Calculated properties

We ran HISS+SOC on Pb₂HgF₆ (space group Immm) and found that its calculated min. direct gap is 5.050 eV.
We ran r²SCAN on Sb replacing Ge (Sb_Ge) (site 1 of 2) in Zn₃Ga₂Ge₃N₈ (space group P-4) (8.33% Sb substitution) and found that its a-axis lattice constant is 4.551 Å, its lattice parameter c is 8.928 Å, its mean distance between the dopant and its 4 nearest neighbours is 2.014 Å and its volumetric strain based on volume per atom is 1.629 %.
When Se replacing Cl (Se_Cl) in K₄HClBr₂ (space group P2/m) (substituted fraction x = 1/4) is calculated with GGA-PBEsol, the total spin moment per cell is 1 Bohr magnetons.
We ran GGA-PBEsol on Cr₂Ni₁₃ (space group P-1) and found that its DOS within ~0.4 eV of EF is 1.569 states/eV per atom.
When a neutral Ir-on-La antisite defect (Ir_La) in La₂IrAu₃Al₄ (space group P-4m2) (30-atom host supercell) is calculated with TM, the DOS within ~0.4 eV of EF is 0.557 states/eV per atom.
When a double perovskite Sr₂ScNbO₆(010) slab (space group P2₁/c) (11.4 Å thick film) is calculated with GGA-PBEsol, the EA is 3.0 eV.
When a neutral vacancy on the Ca sublattice (V_Ca) in Ca₂Zn₃InGa₄ (space group P-4m2) (vs. pure elements, 30 atoms/cell) is calculated with GGA-PBEsol (remark: doubtful: it relaxed to a cell whose proportions differ from the given one's by over 8%), the E_form is 3.0 eV.
When YCoC (space group P4₂/mmc) is calculated with r²SCAN, the a-axis lattice constant is 3.634 Å and the lattice parameter c is 6.911 Å. Measurements on it find a = 3.65 Å (X-ray powder diffraction).
When a Sr₂GaSbP(010) slab (space group P2₁/m) (4.4 Å thick film) is calculated with r²SCAN, the E_vac − E_VBM is 3.5 eV.
When P replacing O (P_O) (next to 2 Ru and 1 W) in RuWO₅ (space group Amm2) (substituted fraction x = 1/20) is calculated with r2SCAN+rVV10, the substitution energy is 4.2 eV.
When a CuPtSb(010) slab (space group Cmce) (12.0 Å thick film) is calculated with MACE-MPA-0 (machine-learned potential), the surface energy is 0.6 J/m2.
We ran PET-OMat-S (machine-learned potential) on an ordered Sn₀.₂₅Ge₀.₇₅(11-20) slab (space group R-3) (10.3 Å thick film) and found that its surface energy is 0.5 J/m2.
When HfZrTaSe₆ (space group Cm) is calculated with r2SCAN+D3(BJ), the DOS within ~0.4 eV of EF is 0.338 states/eV per atom.
We ran DFT-LDA on an ordered In₁.₅Al₀.₅O₃(11-20) slab (space group P-6m2) (6.8 Å thick film) (remark: doubtful: it includes the strain energy of another functional's geometry) and found that its surface energy is 1.3 J/m2.
We ran GGA-PBEsol on the (10-11) surface of Co3Ni2 (space group R-3m) (4.2 Å film) and found that its average nearest-neighbor distance is 2.339 Å, its film thickness t from the outermost nuclear positions is 3.457 Å and its minimum atomic pair distance r_min is 2.331 Å.
We ran HSE12s on an In₂Te(100) slab (space group Cmcm) (8.7 Å thick film) and found that its DOS within ~0.2 eV of EF is 0.293 states/eV per atom.
We ran GGA-PBEsol on Zr₂Rh₂Ag (space group P4/mbm) (remark: doubtful) and found that its DOS within ~0.2 eV of EF is 0.796 states/eV per atom.
We ran optB86b-vdW on Pb replacing Ta (Pb_Ta) (site 2 of 5) in Ta₁₁Nb (space group Cmmm) (9.09% Pb substitution) and found that its DOS within ~0.4 eV of EF is 0.970 states/eV per atom.
We ran WC on NbPd₄ (space group I4/m) and found that its DOS within ~0.2 eV of EF is 0.774 states/eV per atom.
We ran r2SCAN+SOC on SmRu₂Ge₂ (space group I4/mmm) and found that its net magnetic moment μ is 1.1 μB per atom.
We ran DFT-LDA on a neutral vacancy on the Al sublattice (V_Al) in Sc₃InAl₂N₆ (space group C2/m) (vs. pure elements, 36 atoms/cell) (remark: doubtful: it includes the strain energy of another functional's geometry) and found that its E_form is 7.8 eV.
We ran HSE on Ba₃WO₅Cl₂ (space group P2₁/m) and found that its calculated largest energy gap near the Fermi level is 5.218 eV and its calculated energy separation between the highest filled and lowest empty states is 5.218 eV.
We ran r²SCAN on an YCuSi(11-20) slab (space group P6₃/mmc) (10.2 Å thick film) and found that its DOS within ~0.2 eV of EF is 0.357 states/eV per atom.
We ran SCAN+rVV10 on Mo substituting for V in NaCaVO4 (space group Cmcm) (1 in 4) and found that its total spin moment per cell is 0.999 Bohr magnetons and its maximum site-projected spin moment is 0.744 Bohr magnetons.
When Hf₃Se₄ (space group P-1) is calculated with GGA-PBEsol, the V/N is 21 Å3/atom.
We ran HSE on Sb replacing Se (Sb_Se) in Y₂CdSe₄ (space group I4₁/amd) (substituted fraction x = 1/16) and found that its maximum site-projected spin moment is 0.363 Bohr magnetons and its calculated energy separation between the highest filled and lowest empty states is 0.000 eV.
We ran MS2 on YCu₄AlGa (space group I-4m2) and found that its DOS within ~0.4 eV of EF is 0.341 states/eV per atom.
When a MgGa₂Te₄(101) slab (space group I-42m) (10.7 Å thick film) is calculated with HISS, the E_vac − E_VBM is 6.2 eV.
When Pd₂CuSn₄ (space group C2/m) is calculated with HSE12s, the calculated VBM–CBM gap is 0.0 eV.
We ran PET-OMat-S (machine-learned potential) on NaSbS₂ (space group C2/m) and found that its V/N is 23 Å3/atom. In experiments on NaSbS2 (P-1), the volume is 23.95 Å³/atom (diffraction).
When La2Cu2Al5Ga (space group Amm2) is calculated with GGA-PBEsol, the B0 is 89 GPa.
We ran r²SCAN on B replacing C (B_C) (next to 6 Ti) in Ti₂Mo₂C₃ (space group R-3m) (substituted fraction x = 1/12) and found that its substitution energy is 1.4 eV.